MoWSe₄ [P6̄m2] / PBE / computed largest energy gap near the Fermi level: 0.776 eV / computed energy gap between occupied and unoccupied states: 0.776 eV [experimental value: Mo0.5W0.5Se2 (monolayer, P63/mmc): optical gap 1.63 eV (monolayer, 12 K, photoluminescence)]
ScYP₂O₈ [I4̄m2] / PBEsol / computed bandgap energy: 4.35 eV
Sn₃Si₃Ge₁₀ [Imm2], neutral Hᵢ defect, 32-atom cell, from the pure elements / optB88-vdW (remark: doubtful: it includes the strain energy of another functional's geometry) / formation energy E_f: 1.12 eV
baddeleyite-type HfO₂, (001) face, 7.8 Å film / PBEsol / average nearest-neighbor distance: 1.994 Å / film thickness (nucleus to nucleus): 7.192 Å / shortest interatomic distance d_min: 1.973 Å
monoclinic Ag₂CO₃, neutral V_Ag defect, 36-atom cell / PBEsol / mean radial shift ⟨Δr⟩ of the defect's first neighbours (negative if inward): 0.019 Å / largest displacement magnitude among host-lattice atoms: 0.480 Å
BN [P6̄m2], two-dimensional crystal, 5 layers / LDA / me*: 0.53 m₀
SnNbS₄ [P2/m], two-dimensional crystal, 4 layers / PBE / electron work function: 5.85 eV
IrTiO₄ [Cmmm] / MACE-MPA-0 (machine-learned potential) / mean atomic volume: 11.1 Å³/atom
β-Si₃N₄, neutral V_N defect (site 1 of 2), 42-atom cell, Si-rich / optB88-vdW (remark: doubtful: it includes the strain energy of another functional's geometry) / formation energy E_f: 3.72 eV
Al₄Ni₃Pt [Cmmm], (100) face, 14.6 Å film / r²SCAN (remark: doubtful: it includes the strain energy of another functional's geometry) / surface energy γ: 2.28 J/m^2
SnSi₂Ge₃ [P3m1], P_Ge defect (next to 3 Si and 1 Sn), 8.33% P / WC (remark: doubtful: the average over energy may be far from the value at the Fermi level itself, and can even change the other way) / density of states within about 0.4 eV of the Fermi energy: 0.177 states/eV per atom
Si₃GeO₈ [Cmmm], Al_Si defect (site 2 of 2), 1 in 6 / r²SCAN / ΔE_sub: 0.92 eV